First-principles data

chalcopyrite ZnGeAs2 (I-42d)
functional: optB86b-vdW
B_0: 63 GPa

olivine cobalt(II) orthosilicate
functional: rev-vdW-DF2
lattice parameter along the a axis: 10.037 Å
b: 5.913 Å
c: 4.851 Å
lab value: a = 10.296, b = 5.998, c = 4.781 Å (diffraction, on the paper's own axes)

Co3YB2 (P6/mmm)
functional: optB86b-vdW
net magnetization: 0.00 μ_B/atom

cubic rubidium hexabromotellurate
functional: BEEF-vdW
cell volume per atom: 39.0 Å³/atom

tetragonal bismuth chloride oxide
functional: r2SCAN0
cell volume per atom: 18.9 Å³/atom
lab value: volume = 18.49 Å³/atom (293 K, diffraction)

ErPO4 (I41/amd)
functional: B3LYP
remark: the highest of several in any direction
zone-centre longitudinal optic mode frequency: 1182 cm-1

CdI2-type manganese iodide
functional: SCAN
spin magnetic moment of Mn: 4.55 μ_B
lab value: ordered moment = 4.6 μB (hexagonal, for Mn, neutron diffraction)

TaCl5 (C2/m)
functional: optB88-vdW
lattice parameter along the a axis: 18.305 Å
b: 17.818 Å
c: 5.813 Å
β: 90.49 °